rhombohedral titanium dioxide (No. 155), constrained to the SnO₂ lattice by HSE06 hybrid DFT -> calculated Eg^dir 4.915 eV; vs expt.: unstrained TiO2 (anatase, I41/amd): smallest direct gap 3.5 eV
VAsBr, sheet by DFT (PBEsol) -> a 3.310 Å, average nearest-neighbor distance ⟨dNN⟩ 2.495 Å, distance between the outermost atomic planes 3.254 Å, smallest first-neighbour distance of arsenic 2.463 Å, maximum distance from As to its first-shell neighbors 2.463 Å
tetragonal NbTiSr₂O₆ (No. 87) by r2SCAN meta-GGA -> mean atomic volume 12.6 A^3/atom
rhombohedral NbTaAg₂O₆ (No. 146), under biaxial strain of +1.5% in the (0001) plane by DFT (PBE) -> mean atomic volume 12.8 A^3/atom
monoclinic Ga₅InN₆ (No. 8) by DFT (PBE) -> mean atomic volume 12.6 A^3/atom
Sb2Te3 (R-3m) by DFT-LDA -> mean atomic volume 31.4 A^3/atom; vs expt.: volume 31.97 Å³/atom (302 K, diffraction)
monoclinic In₆P₅As (No. 6) by DFT (PBEsol) -> smallest first-neighbour distance of indium 2.536 Å, maximum distance from In to its first-shell neighbors 2.619 Å
monoclinic Si₄C₃Ge (No. 6), under biaxial strain of +2% in the (001) plane by DFT (PBEsol) -> maximum distance from Si to its first-shell neighbors 2.303 Å, relative change in the (001) interplanar spacing -1.223 %